DFT results

## Be₂Zn₃S₃Se₂ (No. 160)
MACE-MPA-0+D3(BJ) (machine-learned potential) results
heat of formation: -0.8 eV atom⁻¹

## Pt₂Ge (No. 194), P = 3 GPa
PBE results
DOS near E_F (about ±0.2 eV): 0.549 states/eV per atom

## Cd₂PbGeAs₄ (No. 82)
WC results
remark: without LO-TO splitting
highest Γ-point phonon frequency: 253 cm⁻¹

## CoPt₃Ni₂ (No. 12), (001)-plane biaxial strain: -0.75%
PBEsol results
longest center-to-vertex distance in the Pt coordination polyhedron: 2.681 Å
lattice strain perpendicular to the (001) planes: 0.712 %

## TaMo (Cmmm), +0.8% biaxial strain in the (001) plane
EAM (force field) results
mean atomic volume: 17 Å3/atom

## WMoSe₄ (No. 164), -1% uniaxial strain parallel to [112̄0]
PBE+D3(BJ) results
mean atomic volume: 20 Å3/atom

## Ti3Mn3InP (Amm2)
LDA results
total magnetic moment per atom: 0.1 μ_B/atom

## CsCl-type CsBr, P = 1.5 GPa
r²SCAN+D3(BJ) results
remark: without LO-TO splitting
highest Γ-point phonon frequency: 93 cm⁻¹
observed: CsBr (Pm-3m) at ambient pressure: highest zone-centre phonon 76.39 cm⁻¹ (measured phonon dispersion)

## wurtzite GaP (No. 186), (0001)-plane biaxial strain: -0.75%
r2SCAN results
lattice strain perpendicular to the (0001) planes: 0.260 %

## calcite (CaCO₃), (0001)-plane biaxial strain: -0.8%
r2SCAN results
mean atomic volume: 12 Å3/atom
observed: unstrained CaCO3 (R-3c): volume 12.27 Å³/atom (diffraction)

## WSeTe, two-dimensional crystal, in-plane strain: +2%, biaxial
HSE06@PBE results
remark: doubtful
electron affinity (EA): 3.2 eV

## Heusler TiFe₂Sn (No. 225), (001) biaxial strain, ε_∥ = +1%, ε_⊥ = 0
PBE results
remark: doubtful
DOS near E_F (about ±0.2 eV): 0.139 states/eV per atom

## HfZrSi₂O₈ (No. 119), (001)-plane biaxial strain: +1.6%
PBE results
a-axis length: 6.768 Å
c lattice constant: 5.962 Å
mass density: 5.520 g/cm^3
mean nearest-neighbour distance: 1.734 Å
distance from zirconium to the closest atom in its first coordination shell: 2.190 Å
longest center-to-vertex distance in the Zr coordination polyhedron: 2.267 Å

## GeBiInSe₄ (No. 119)
LDA results
remark: without LO-TO splitting
highest Γ-point phonon frequency: 150 cm⁻¹

## In5Al3N8 (C2/m)
HSE06@PBE results
calculated lowest direct bandgap: 2.344 eV

## Sr2ZrTiO6 (I4/m), +3.6% shear strain between [100] and [001]
rigid-ion Morse (force field) results
energy relative to the unstrained structure: 4.850 meV per atom
shearing stress: 3.343 GPa

## YBi₂O₄Cl (No. 123), +0.75% uniaxial strain parallel to [001]
PBE results
mean atomic volume: 17 Å3/atom
observed: unstrained YBi2O4Cl (P4/mmm): volume 16.46 Å³/atom (diffraction)

## Mg₂GeSnO₆ (No. 9), (100)-plane biaxial strain: +1.5%
PBE results
electron band mass: 0.35 m₀

## LaAgOS (No. 156), P = 1.5 GPa
PET-OMAD-S+D3(BJ) (machine-learned potential) results
mean atomic volume: 20 Å3/atom
observed: LaAgOS (P4/nmm) at ambient pressure: volume 18.74 Å³/atom (diffraction)

## LiBSiO4 (I-4)
PBE results
heat of formation: -2.6 eV atom⁻¹

## ScBa₂NbO₆ (No. 123), cell parameters taken from ScPb₂NbO₆
PBEsol results
mean nearest-neighbour distance: 2.138 Å
average Ba-site bond length (12 nearest neighbors): 2.868 Å

## InAl₃P₂As₂ (No. 25), P = 1 GPa
BLYP results
calculated lowest direct bandgap: 1.356 eV

## B2 NiAl, (001)-plane biaxial strain: +0.75%
revPBE results
mean atomic volume: 12 Å3/atom
observed: unstrained NiAl (Pm-3m): volume 11.96 Å³/atom (diffraction)

## Ga₄Al₃P₇ (No. 160), ordering with R3m symmetry, 43% of pairs unlike
LAK results
remark: doubtful: it includes the strain energy of another functional's geometry
ΔE relative to the R3m ordered structure (29% unlike pairs): 0.379 meV per atom